Q: What does DFT-r2SCAN give for Sc$_{2}$Ti$_{3}$CN$_{4}$ (#166)?
A: The magnetic moment is 0.0 μB/atom.

Q: What does r2SCAN, from the optical spectrum give for PtAuGa$_{4}$ (#123)?
A: The Drude plasma frequency is 7.71 eV.

Task: estimate the DFT-r2SCAN result for Lu$_{2}$ScNiC$_{4}$ (#71).
Answer: formation energy per atom -0.5 eV per atom

Task: estimate the PET-OMAD, harmonic (on a structure that the potential relaxed and DFT didn't) result for silver bismuth telluride (#166) (element: Ag).
Answer: wavenumber of the lowest-lying q = 0 optical phonon computed with an ML potential (negative for an unstable mode) 65 cm^-1, highest zone-centre mode wavenumber from an ML force field neglecting LO/TO splitting 117 cm^-1, lowest cell-doubling zone-boundary phonon frequency (MLIP, imaginary modes shown as negative) 22 cm^-1, MLIP minimum phonon frequency ω$_{min}$ (negative if imaginary, otherwise 0) 0 cm^-1, phonon ω$_{max}$ (MLIP) 130 cm^-1 and MLIP-predicted mean phonon wavenumber 75 cm^-1

Task: estimate the DFT-r2SCAN result for LaCCl (#12).
Answer: magnetic moment 0.0 μB/atom

Task: estimate the DFT-r2SCAN result for LiAlF4 (P21/c).
Answer: mass density 3.15 g/cc, formation energy ΔE$_{cp}$ relative to the most competing phases 9 meV atom⁻¹ and E$_{coh}$ 5.09 eV per atom

Task: estimate the DFT-PBE result for ReMnB$_{4}$ (#187).
Answer: magnetic moment 0.0 μB/atom

Q: What does r2SCAN, of the electrons alone give for Na$_{2}$CuAlP$_{2}$ (#72)?
A: The RI is 2.778.

Q: What does DFT-r2SCAN give for FeSeS (P213)?
A: The electronic part of the relative permittivity (ε$_{el}$) is 16.52, the lowest zone-centre optical mode frequency is 173 cm^-1, the highest Γ-point phonon frequency including LO–TO splitting is 407 cm^-1 and the average polar-mode frequency ⟨ω⟩ is 319 cm^-1.

Q: What does r2SCAN+D4 give for zirconium trichloride (#12)?
A: The low-frequency dielectric constant is 6.

Task: estimate the DFT-r2SCAN result for ScNb2C2 (R-3m).
Answer: calculated E$_{g}$ 0.0 eV

Q: What does crystal optics for second-harmonic generation (r2SCAN+rVV10's bands, shifted to HSE06's gap) give for ZnAu$_{2}$Br$_{4}$ (#46) (wavelength: 1550)?
A: The spatial walk-off in the optimum phase-matching direction for SHG of 1550 nm light is 7.3 deg, the Δn(1550 nm) is 0.241 and the shortest phase-matching SHG output wavelength is 365 nm.

Task: estimate the r2SCAN+rVV10 result for K2LiCoF6 (Fm-3m).
Answer: highest Γ-point phonon frequency without LO–TO splitting 559 cm^-1, ν (strongest Raman line) 559 cm^-1, Raman scattering efficiency of the strongest peak above 50 cm⁻¹ 67.2 10⁻⁹ per cm and steradian, Raman efficiency summed over all non-longitudinal modes above 50 cm⁻¹ 134.7 10⁻⁹ per cm and steradian and contribution of the strongest Raman mode to the total peak area above 50 cm⁻¹ (without longitudinal optical modes) 50 %

Task: estimate the DFT-r2SCAN result for CaPd2As2 (P4/mmm).
Answer: calculated E$_{g}$ 0.0 eV
Measurements on CaPd2As2 (ThCr2Si2 type, collapsed tetragonal, I4/mmm) find a band gap of 0 eV (a metal, no gap).

Q: What does DD-r2SCANH with spin-orbit coupling give for RbHg(CO3)F (P-6)?
A: The DD-r²SCANH E$_{g}$(min. direct) − E$_{g}$(fundamental) is 1.19 eV.

Q: What does DFT-HSE06 give for La$_{3}$InS$_{6}$ (#34)?
A: The calculated E$_{g}$ is 1.8 eV.

Task: estimate the an independent-particle absorption spectrum (r2SCAN, shifted to HSE06's gap) result for K$_{2}$AgPS$_{4}$ (#82) (gap: HSE06, wavelength: 1064, thickness: 500).
Answer: Abbe no. 16.8

Q: What does DFT-PBEsol give for LaZrTaO6 (P321)?
A: The calculated E$_{g}$ is 3.9 eV.

Task: estimate the r2SCAN, for the best-conducting or the mean polarisation result for ScCu2Si2 (I4/mmm) (remark: above a zero of ε1 at 0.96 eV that is too damped to count).
Answer: lowest plasmon energy for the electric field along the most conductive direction or averaged over directions 17.57 eV

Q: What does DFT-r2SCAN give for LaNi$_{2}$Ge (#166)?
A: The r2SCAN resistivity of a square wire of width 8 nm at 300 K is 22.7 μΩ cm.

Task: estimate the DFT-r2SCAN result for rhombohedral NbCaN2 (R-3m).
Answer: formation energy per atom -1.4 eV per atom

Task: estimate the DFT-r2SCAN result for Rb2CdF4 (I4/mmm).
Answer: electronic part of the relative permittivity (ε$_{el}$) 2.16, lowest zone-centre optical mode frequency 58 cm^-1 and highest Γ-point phonon frequency including LO–TO splitting 467 cm^-1

Task: estimate the r2SCAN+rVV10 result for CaAuAs (#216).
Answer: mass density 7.52 g/cc, formation energy ΔE$_{cp}$ relative to the most competing phases 184 meV atom⁻¹, E$_{coh}$ 3.83 eV per atom and density of states at the Fermi level 0.01 per eV per atom

Q: What does r2SCAN+rVV10 give for HfSnS$_{3}$ (#36)?
A: The max(⟨m$_{e}$*⟩, ⟨m$_{h}$*⟩) is 0.83 m0.

Q: What does DFT-r2SCAN give for ZnF2 (Fd-3m)?
A: The volume per atom is 28 Å³ per atom.
Measurements on ZnF2 (P42/mnm) find a volume of 11.55 Å³/atom (diffraction).

Q: What does an independent-particle absorption spectrum (r2SCAN+rVV10, shifted to HSE06's gap) give for lithium niobite (#194)?
A: The Δn(589 nm) is 1.347, the refractive index at 589 nm is 3.13 and the calculated offset of the absorption edge above E$_{g}$ is 0.00 eV.

Q: What does DFT-PBE give for TiV2C (I4/mmm) (wavelength: 450, thickness: 10)?
A: The C* (CIE L*C*h) is 10, the solar absorptance of a flat surface is 47 %, the visible light transmittance of a film 10 nm thick is 21 %, the hyperbolic bandwidth is 0.00 eV and the reflectance contrast between polarisations at 450 nm is 8 points.

Task: estimate the r2SCAN+rVV10 result for schafarzikite-type zinc antimonite.
Answer: mass density 5.82 g/cc, formation energy ΔE$_{cp}$ relative to the most competing phases -10 meV atom⁻¹ and E$_{coh}$ 4.19 eV per atom

Task: estimate the DFT-r2SCAN result for LaGaSb$_{2}$ (#122).
Answer: mass density 6.72 g/cc, formation energy ΔE$_{cp}$ relative to the most competing phases 61 meV atom⁻¹, E$_{coh}$ 3.78 eV per atom and density of states at the Fermi level 0.24 per eV per atom

Q: What does DFT-HSE06 give for BaY2Te4 (Pnma)?
A: The calculated direct band gap is 1.42 eV.

Q: What does DFT-r2SCAN give for Ba3SeS2 (P-3m1)?
A: The maximum eigenvalue of the hole effective-mass tensor is 1.23 m0, the energy separation between the highest and second-highest valence bands at the VBM k-point is 0.00 eV, the minimum same-k energy spacing from the lowest conduction band to the next near the conduction band minimum is 1.37 eV and the closest approach in energy of the top valence band to the next lower band around the VBM is 0.00 eV.

Q: What does DFT-r2SCAN give for boron monohydride (#69)?
A: The magnetic moment is 0.0 μB/atom.